DFT results

cinnabar-type CdTe (P3121), +3% biaxial strain in the (10-10) plane, other dimensions held
functional: GGA-PBE
average nearest-neighbor distance ⟨d_NN⟩: 2.937 angstrom
minimum distance from Te to its nearest neighbors: 2.936 angstrom
maximum distance from Te to its first-shell neighbors: 2.958 angstrom

MnCo₇O₁₂ (P-1)
functional: r²SCAN
largest local magnetic moment (spin contribution): 4.470 Bohr magnetons

ordered Sn₀.₂Si₀.₈C (R3m), -1.5% uniaxial strain along [11-20]
functional: LDA
calculated energy gap: 1.00 eV

HfGeTe₄ (Cmc2₁), +1.5% biaxial strain in the (010) plane
functional: PET-OMAD-S+D3(BJ) (machine-learned potential)
volume: 26.5 Å^3/atom
experiment: unstrained HfGeTe4 (Cmc21): volume 29.03 Å³/atom (290 K, diffraction)